DFT results

Within optB88-vdW, PtSTe (R3m, #160) is found to have a volume of 22.6 Å³/atom.
SnZrBa$_{2}$O$_{6}$ (P4/mmm, #123) (+0.5% uniaxial strain parallel to [100]) was studied in rigid-ion Morse (force field), where its energy relative to the unstrained cell equals 0.317 meV/atom and its uniaxial stress, positive in tension equals 1.392 GPa.
A free-standing 2D crystal of GaAl$_{2}$In$_{3}$Se$_{6}$ (+2.25% uniaxial strain along the shortest lattice vector, other dimensions fixed) was studied in CHGNet 0.3.0 (machine-learned potential), where its energy relative to the unstrained cell equals 1.202 meV/atom and its uniaxial stress, positive in tension equals 0.542 N/m.
Sn$_{2}$NiAg$_{5}$ (Pmm2, #25) (at a pressure of 9 GPa) was studied in vdW-DF2, where its density of states within about 0.2 eV of the Fermi level equals 0.369 states/eV per atom.
Within PBE, Hf2ZrCN2 (C2) (C2 order) is found to have a density of states within about 0.4 eV of the Fermi level of 0.267 states/eV per atom.
Within rev-vdW-DF2, SnGeSeTe (Pm, #6) (+1.6% uniaxial strain parallel to [010]) is found to have a longest distance from Te to its first shell of neighbours of 3.519 Å and a mean transverse strain of -0.581 %.
Within PBE, Fe$_{5}$Mg$_{2}$GeC$_{2}$ (P4/mbm, #127) is found to have a formation energy of 0.03 eV/atom.
CaBaSn2O6 (P4/mmm) was studied in SevenNet-l3i5+D3(BJ) (machine-learned potential), where its shear modulus (Hill average) equals 84.78 GPa, its Young's modulus (Hill average) equals 213.7 GPa, its elastic constant C11 equals 284.2 GPa, its elastic constant C12 equals 86.96 GPa, its elastic constant C13 equals 76.49 GPa and its elastic constant C33 equals 287.6 GPa.
Pb$_{6}$OTe$_{5}$ (C2/m, #12) (+2.4% isotropic strain within the (001) plane) was studied in GFN1-xTB (tight binding) (remark: doubtful: it relaxed to a cell whose proportions differ from the given one's by over 8%), where its volume equals 27.4 Å³/atom.
Within PET-OMAD-S (machine-learned potential), Ti$_{4}$HfN$_{5}$ (R-3m, #166) (+2% isotropic strain within the (0001) plane) is found to have an energy relative to the unstrained cell of 9.705 meV/atom and a mean in-plane stress, positive in tension of 7.793 GPa.
Within r2SCAN+D3(BJ), In$_{3}$PSb$_{2}$ (Imm2, #44) is found to have a shear modulus (Hill average) of 25.94 GPa, a Young's modulus (Hill average) of 66.74 GPa, a Poisson's ratio (Hill average) of 0.286, a Vickers hardness (empirical estimate) of 3.917 GPa and a longitudinal speed of sound in a polycrystal of 3.977 km/s.
Within PBEsol, CrZrN$_{2}$ (P4/mmm, #123) (+2.25% isotropic strain within the (001) plane) is found to have a calculated band gap of 0.00 eV.
Within PBEsol, Pt$_{3}$Fe$_{5}$ (Im-3m, #229) is found to have a magnetic moment of 1.97 μB/atom.
Within PBE, TiHf$_{3}$O$_{8}$ (I-42m, #121) (-2.4% uniaxial strain parallel to [110]) (remark: doubtful) is found to have an electron effective mass of 2.74 m_e.
Within PBE, Mn6Ni6C (Fd-3m) is found to have a magnetic moment of 1.69 μB/atom.
Within WC, Ga$_{6}$WTa (C2/m, #12) is found to have a density of states within about 0.2 eV of the Fermi level of 0.455 states/eV per atom.
WVSSe$_{3}$ (P3m1, #156) (+2% isotropic strain within the (0001) plane) was studied in PBE+D3(BJ), where its magnetic moment equals 0.15 μB/atom.
Within PET-OMat-S (machine-learned potential), CrCoTe$_{4}$ (P2$_{1}$/c, #14) is found to have a lowest optical phonon at the zone centre (negative if imaginary) of 75.38 cm⁻¹.
Within r2SCAN, Hf$_{2}$LaNaS$_{6}$ (Amm2, #38) (remark: doubtful: it includes the strain energy of another functional's geometry) is found to have a formation energy of -1.81 eV/atom.
Within r2SCAN+D3(BJ), SnCdO$_{2}$ (P4/nmm, #129) (at a pressure of 1.5 GPa) is found to have a hole mass (harmonic mean over directions) of 0.610 m_e.
HfZrCa$_{2}$O$_{6}$ (R3m, #160) was studied in PBE, where its hole mass (harmonic mean over directions) equals 1.530 m_e and its energy relative to the P4/mmm structure equals -44.55 meV/atom.
Within PBEsol, TiSrO$_{3}$ (P4mm, #99) (-0.8% isotropic strain within the (001) plane) is found to have a volume of 11.7 Å³/atom. Measurements on unstrained TiSrO3 (Pm-3m) find a volume of 11.91 Å³/atom (diffraction).
B2 LiMg (Pm-3m, #221) was studied in r2SCAN, where its volume equals 20.2 Å³/atom.
Within r2SCAN, V$_{3}$W$_{2}$C$_{5}$ (I-4m2, #119) is found to have a formation energy of 0.14 eV/atom.